1. Cd4KRbCs2Sb4 (space group C2/m, #12), at 6 GPa: TASK (remark: doubtful: the cell's symmetry or starting geometry may have kept it from a lower structure) calculated smallest direct gap 0.725 eV
2. B1 YN: QSGW calculated smallest direct gap 1.858 eV; vs observed: smallest direct gap = 1.45 eV (powder, optical absorption edge)
3. Ag6Si2O7 (space group P2/c, #13): AM05 calculated smallest direct gap 0.534 eV
4. Hf2RuPdP2 (space group P-4m2): WC calculated smallest direct gap 0.646 eV
5. Cd6S5Te (space group R3, #146), at 6 GPa: MGGAC calculated smallest direct gap 2.193 eV
6. CF3I (space group Cmce, #64), at 1 GPa: HSE06+D3(BJ) calculated smallest direct gap 4.664 eV, hole mass (harmonic mean over directions) 1.534 m_e
7. GaB5N4P2 (space group P-6m2, #187): MS-B86bl calculated smallest direct gap 1.186 eV
8. sodium manganese bismuth oxide Na3Mn2BiO6 (space group C2, #5): HSE06 calculated smallest direct gap 2.439 eV, largest spin moment on one atom 3.750 μB
9. GeBi2Sb2S7 (space group P3m1): PBE0@PBE calculated smallest direct gap 1.559 eV
10. C12H12N2Te2 (space group P-1, #2), +1.2% uniaxial strain along [001]: r2SCAN+rVV10+SOC calculated smallest direct gap 1.548 eV
11. LaSeCl (space group Pmmn, #59), on the lattice of YSeCl: r2SCAN+D3(BJ) calculated smallest direct gap 2.278 eV
12. orthorhombic BaSi2 (space group Pnma, #62), +1.2% biaxial strain in the (100) plane: evGW@r2SCAN calculated smallest direct gap 1.634 eV; vs observed: BaSi2 (Pnma): smallest direct gap = 1.39 eV (film, 500 nm, 295 K, direct absorption edge from photocurrent spectrum)
13. In2CaSiO6 (space group Cc, #9): HSE06 calculated smallest direct gap 3.790 eV
14. C10H10Cl2CdN6O2 (space group P-1), +2.4% biaxial strain in the (001) plane, other dimensions held: r2SCANh calculated smallest direct gap 3.784 eV
15. Pb5Zn3Se4Te4 (space group Cm, #8): r2SCAN calculated smallest direct gap 1.331 eV
16. C4HAs5 (space group P21/c): HSE06+D3(BJ) calculated smallest direct gap 1.332 eV, hole mass (harmonic mean over directions) 1.069 m_e
17. Ag2MgSiTe4 (space group I-42m, #121), -1.5% uniaxial strain along [110]: LDA calculated smallest direct gap 0.501 eV
18. lithium silver molybdenum oxide LiAgMoO4 (space group I-4, #82): HSE06 calculated smallest direct gap 4.458 eV
19. Mg4ZnSeTe4 (space group R3m): r2SCANh calculated smallest direct gap 2.631 eV
20. In5GaSb6 (space group P3m1), at 8 GPa: r2SCAN (remark: doubtful: the gap is so narrow that the bands may be crossed or inverted) calculated smallest direct gap 0.023 eV
21. TiHfS3Se (space group Cm, #8), +1.8% shear strain between [001] and [010]: HSE06+D3 calculated smallest direct gap 0.923 eV, energy relative to the unstrained cell 1.277 meV/atom, shear stress 1.033 GPa
22. C10H12P2O4 (space group P-1, #2), at 1 GPa: PBEsol+D3(BJ) calculated smallest direct gap 3.480 eV
23. Bi2Ru6Ti4SbAs (space group Cm, #8), -3% biaxial strain in the (001) plane, other dimensions held: HSE06 calculated smallest direct gap 0.903 eV
24. barium lead hafnium oxide BaPb2Hf3O9 (space group Cmmm, #65): SOGGA11-X calculated smallest direct gap 6.397 eV